ordered MnSe0.5Te0.5 in P-6m2 (-3.6% uniaxial strain along [0001], other dimensions held) was studied in PBEsol, where its average nearest-neighbor distance equals 2.628 Å, its distance from manganese to the closest atom in its first coordination shell equals 2.595 Å and its distance from Mn to its farthest first-shell neighbor equals 2.764 Å.
CaZnSeTe in R3m was studied in PET-MAD-S 1.6 (machine-learned potential), where its heat of formation equals -1.18 eV atom⁻¹.
rock-salt NaCl was studied in r²SCAN, where its mean atomic volume equals 21.9 Å³/atom. In experiments on NaCl (Fm-3m), the volume is 22.42 Å³/atom (295 K, diffraction).
ZrMoS4 in P-6m2 (+0.75% uniaxial strain along [11-20]) was studied in PBE+D3(BJ), where its E(ε) − E(0) equals 0.376 meV atom⁻¹ and its uniaxial stress σ (positive in tension) equals 0.961 GPa.
Within PBE+D3, RbCu4S3 in P4/mmm (+5.4% shear strain between [110] and [001]) is found to have a DOS within ~0.2 eV of E_F of 0.476 states/eV per atom, an E(ε) − E(0) of 3.772 meV atom⁻¹ and a shear stress τ of 1.147 GPa.
Within PW91, CrBiMoSb3 in Pm (+2.4% uniaxial strain along [100]) is found to have a total magnetic moment per atom of 0.80 μB per atom.
ordered GaP0.8As0.2 in Imm2 was studied in PBE, where its direction-averaged hole mass m_h (harmonic mean) equals 0.175 m_0, its G_VRH equals 49.04 GPa and its Young's modulus E in the Hill approximation equals 120.3 GPa.
Mn3SeTe2 in Imm2 (on the lattice of Zn3SeTe2) was studied in PBEsol, where its DOS within ~0.2 eV of E_F equals 0.731 states/eV per atom, its spin polarization around the Fermi energy equals -38.09 % and its maximum site-projected spin moment equals 4.101 Bohr magnetons.
ZrTiSiGe in Pmmm (+3% uniaxial strain along [001], other dimensions held) was studied in r²SCAN, where its average nearest-neighbor distance equals 2.685 Å, its distance from titanium to the closest atom in its first coordination shell equals 2.685 Å and its distance from Ti to its farthest first-shell neighbor equals 3.097 Å.
Pb3ZrTi2O9 in Pmm2 was studied in PET-OMat-S (machine-learned potential), where its mean atomic volume equals 14.3 Å³/atom.
Within LDA, Sr2BiTaO6 in Amm2 is found to have a computed band-gap energy of 1.20 eV.
Within PBEsol, NaAgHgO2 in I4mm is found to have a lowest optical phonon frequency at Γ (imaginary shown as negative) of 53.79 1/cm.
ordered SnTiS3.5Se0.5 in P3m1 was studied in PBE+D3(BJ), where its theoretical density equals 4.237 g/cm3, its average nearest-neighbor distance equals 2.512 Å, its a-axis length equals 3.550 Å, its cell length c equals 22.86 Å and its average Ti-site bond length (6 nearest neighbors) equals 2.455 Å.
Within LDA, K2TaNbO6 in R3m is found to have a computed band-gap energy of 1.69 eV. Experimentally, KTa0.5Nb0.5O3 (alloy) has a band gap of 3.6 eV.
Within MACE-MPA-0 (machine-learned potential), ordered GaSb0.75P0.25 in P-43m (on the lattice of In4Sb3P) (remark: without LO-TO splitting) is found to have a top zone-centre optical mode of 243 1/cm.
Within r²SCAN, NbPtSi in F-43m is found to have a DOS within ~0.2 eV of E_F of 1.301 states/eV per atom and an average Fermi velocity of 2.345 10⁵ m/s.
Within HSE06@PBE, Rb2AgSb in Cmcm is found to have a computed band-gap energy of 1.79 eV.
CPb3 in P-4m2 (+3% biaxial strain in the (001) plane) was studied in PET-MAD-S 1.6 (machine-learned potential), where its mean atomic volume equals 28.6 Å³/atom.
Within PBE, B2 CoFe in Pm-3m is found to have a total magnetic moment per atom of 2.27 μB per atom. As measured, CoFe (Pm-3m) has a saturation moment per atom of 2.5 μB (0 K).
Within PET-OMat-S (machine-learned potential), HfSnO4 in Cmmm (+3% shear strain between [010] and [001]) is found to have an E(ε) − E(0) of 3.165 meV atom⁻¹ and a shear stress τ of 2.652 GPa.
ordered Hf0.25Zr0.5Ti0.25O2 in I-42m (-3% uniaxial strain along [100]) was studied in PBEsol, where its direction-averaged hole mass m_h (harmonic mean) equals 1.571 m_0, its E(ε) − E(0) equals 10.84 meV atom⁻¹ and its uniaxial stress σ (positive in tension) equals -10.37 GPa.
AgCl in P63mc was studied in GW (G0W0@LDA), where its computed lowest direct band-gap energy E_dir equals 2.585 eV. When AgCl (phase not stated) is measured, the smallest direct gap is 5.46 eV (4.2 K, exciton peak plus binding energy, optical absorption).
Within PBE, In2NSb in R3m (-1.5% uniaxial strain along [11-20]) is found to have a DOS within ~0.2 eV of E_F of 0.316 states/eV per atom.
Within PBE+D3(BJ), ordered In0.25Ga0.75Se0.75S0.25 in P3m1 (at 3 GPa) is found to have an a-axis length of 3.721 Å, a cell length c of 15.28 Å, a theoretical density of 5.374 g/cm3, an average nearest-neighbor distance of 2.460 Å, a distance from gallium to the closest atom in its first coordination shell of 2.370 Å and a distance from Ga to its farthest first-shell neighbor of 2.578 Å.
Within r²SCAN, AgTlTe in Pnma is found to have an a-axis length of 8.782 Å, a lattice constant b of 4.912 Å, a cell length c of 7.930 Å, a theoretical density of 8.540 g/cm3 and an average nearest-neighbor distance of 2.999 Å. In experiments on it, a = 8.754, b = 4.854, c = 7.75 Å (diffraction, on the paper's own axes).
Within PET-OMat-S (machine-learned potential), YSc2N3 in C2/c is found to have a mean atomic volume of 12.6 Å³/atom.
Within PBEsol, Ta5NbC6 in Pmmm (+0.75% biaxial strain in the (001) plane) is found to have an a-axis length of 3.163 Å, a lattice constant b of 4.476 Å, a cell length c of 9.377 Å, a theoretical density of 13.38 g/cm3, an average nearest-neighbor distance of 2.220 Å and a distance from tantalum to the closest atom in its first coordination shell of 2.214 Å.
Within RPBE, an ultrathin sheet of MnFeBr4 (+2% uniaxial strain in its plane, at right angles to a shortest lattice vector) (remark: doubtful: it includes the strain energy of another functional's geometry) is found to have an E(ε) − E(0) of -6.024 meV atom⁻¹.
Within MACE-MPA-0 (machine-learned potential), ZrNbO4 in P21 is found to have a heat of formation of -3.03 eV atom⁻¹.
ordered GaTe0.25Se0.75 in P3m1 (+2.25% shear strain between [1-100] and [0001]) was studied in HSE06@PBE, where its computed lowest direct band-gap energy E_dir equals 1.069 eV.
Ba2ZrPbO6 in P4/mmm was studied in SevenNet-0 (machine-learned potential), where its mean atomic volume equals 15.9 Å³/atom.
Within LDA, ordered Sc0.25In0.25Al0.5N in P2/m is found to have a computed lowest direct band-gap energy E_dir of 1.871 eV.